Simulation summary

dimolybdenum nitride (R-3m), (11-20) facet, 7.3 Å film
functional: DFT (PBE)
mean distance to the nearest neighbour: 2.054 Å
distance between the film's outermost nuclei: 6.203 Å
shortest distance between two atoms: 1.949 Å

K₂Sn₂O₃ (R-3m)
functional: DFT-LDA
volume: 19.9 Å³/atom
measured: volume = 21.28 Å³/atom (diffraction)

BaSrTi₂Te₆ (P-6m2)
functional: LAK
remark: doubtful: it includes the strain energy of another functional's geometry
energy of mixing from BaTiTe3 and SrTiTe3 in the P63/mmc structure: 0.995 meV/atom

LiFeF₄ (Cmmm)
functional: PBE+U
remark: not the ground state
magnetic moment: 0.83 μB/atom

zinc-blende GaP (F-43m), (110) surface, 3.9 Å film
functional: PBE0@PBE
ionization potential: 6.42 eV
measured: ionisation energy = 5.98 eV (single crystal, (110) face, 1x1 surface)

HfGeO4 (Cmmm)
functional: DFT (r2SCAN)
calculated band gap: 2.26 eV

2H-tin disulfide, sheet, 5 layers
functional: DFT (r2SCAN)
ionization potential: 6.90 eV
measured: SnS2 (P-3m1): ionisation energy = 6.44 eV (single crystal, 300 K, slight surface contamination, possible band bending, XPS)

Zn₅S₂Se₂Te (Imm2), (100) facet, 4.0 Å film
functional: r²SCAN+D3(BJ)
electron affinity: 3.07 eV